## Co₂Mn₄O₁₁ in P-1
r2SCAN results
calculated band gap: 0.69 eV

## Ir₂Sn₃(0001) surface in P6₃/mmc, slab: large
RPBE results
RPBE adsorption energy of O: 1.34 eV
RPBE adsorption energy of CO: -1.08 eV
RPBE adsorption energy difference ΔE_O − ΔE_CO: 2.42 eV

## WBSe₃ in R3m
HSE06+D3 results
calculated band gap: 1.55 eV

## Ca₄As₂O in Pnma
HSE06 results
calculated band gap: 1.38 eV

## Hf₅Ga₃ in P6₃/mcm
r2SCAN results
mean atomic volume: 19.4 A^3/atom
experiment: volume 19.48 Å³/atom (diffraction)

## TiVC₂ in P4/nmm
r2SCAN results
bulk modulus K: 288 GPa

## K3La2V3O12 in C2/c, start: HSE06
G0W0@HSE06 with spin-orbit coupling results
calculated band gap: 6.45 eV

## HfTi2Mo3C6 in P6322
r2SCAN results
bulk modulus K: 311 GPa

## HgMo₂Te₄ in P-3m1
G0W0@r2SCAN (with r2SCAN's spin-orbit coupling added) results
calculated direct QP gap (G₀W₀+SOC): 1.25 eV
lowest direct bandgap relative to the fundamental bandgap (one-shot GW with spin-orbit interaction): 0.05 eV

## Ba₆Ti₃O₁₀(O₂)₂ in C2/c
r2SCAN+rVV10 results
formation energy: -3.08 eV/atom

## KNd₂CuS₄(130) surface in Cmcm, alt. termination
r2SCAN results
remark: may be polar
surface energy per unit area: 0.69 J/m²

## FeCo in Fd-3m
r2SCAN results
mass per unit volume: 8.40 g/cc
decomposition energy (negative if stable): 120 meV/atom
cohesive energy of the solid: 4.79 eV/atom
electronic density of states at the Fermi level N(E_F): 0.64 per eV per atom
experiment: FeCo (phase not stated): density 8031 kg/m³, or 8.031 g/cm³

## Li₇BiSe₂ in Ibam
r2SCAN results
calculated band gap: 1.69 eV

## RbF in P6₃/mmc
r2SCAN+rVV10 results
bulk modulus K: 33 GPa
experiment: RbF (rocksalt, Fm-3m): bulk modulus 27 GPa (adiabatic)

## Pd₅Ag₄Al(010) surface in Cmmm
the study of adsorption in HSE06 (starting from r2SCAN's structures) results
O adsorption energy (HSE06): 2.64 eV

## Al₃AsP₂ in Cmc2₁
r2SCAN+rVV10 results
formation energy: -0.68 eV/atom

## Ti₂CrCo₃Sb₃ in Imm2
PBEsol results
largest atomic magnetic moment: 2.34 Bohr magnetons
magnetization: 0.16 T
spin polarization ratio at the Fermi energy (absolute value): 100 %
energy by which FM order is favored over the best competing order: 15 meV per magnetic atom

## Cu₃Mn₃O₈ in P4₃2₁2
r2SCAN results
formation energy: -1.53 eV/atom

## SbO(AsO₄) in P2₁2₁2₁
HSE06 results
calculated band gap: 4.09 eV

## Y5Rh4 in Pnma, (010) surface
r2SCAN results
surface energy per unit area: 1.15 J/m²

## Sr₂TiGeO₆ in P4/mmm
r2SCAN results
effective static dielectric constant seen by a point charge: 100.3

## BaMg₂Sb₂ in P-3m1
r2SCAN+rVV10 results
mean atomic volume: 32.1 A^3/atom
experiment: volume 31.92 Å³/atom (diffraction)

## La₃InO₆ in Cmc2₁
r2SCAN+rVV10 results
mean atomic volume: 16.3 A^3/atom

## Cs₂LiAlAs₂(010) surface in Ibam
HSE06, as a correction to r2SCAN+rVV10 results
HSE06-calculated ionization energy (IE): 1.62 eV
HSE06 electron affinity of the most stable surface: -0.51 eV

## RbAg₂Se₂(01-11) surface in P-3m1
r2SCAN results
r2SCAN E_ad(COOH): -1.09 eV
r2SCAN E_ad(HCOO): -0.09 eV
ΔE_ad(COOH) − ΔE_ad(HCOO) from DFT with r²SCAN: -1.000 eV

## LaAsO4 in I41/a
r2SCAN results
bulk modulus K: 138 GPa

## BaTi₂O₅ in C2
PBEsol results
formation energy: -3.19 eV/atom

## NiPd2Au2 in I4/mmm
r2SCAN+rVV10 results
bulk modulus K: 182 GPa

## Fe₁₂B₄As₃ in P4₂/mmc
r2SCAN results
mass per unit volume: 7.48 g/cc
decomposition energy (negative if stable): 79 meV/atom
cohesive energy of the solid: 4.81 eV/atom
electronic density of states at the Fermi level N(E_F): 0.44 per eV per atom

## Ca₂BN₂H in Pnma
DD-r2SCANH results
calculated band gap: 5.28 eV

## NaCa2YO4 in I41/amd, ion: Cu, by: interstitial, directions: 1
r2SCAN (on a learned potential's structures, which DFT didn't relax again where its forces were small, with any size correction from that potential's own relaxations) results
migration energy E_m of Cu_i along the easiest route: 1.75 eV

## CoMnMoN₃ in Cm
r2SCAN results
mean atomic volume: 9.3 A^3/atom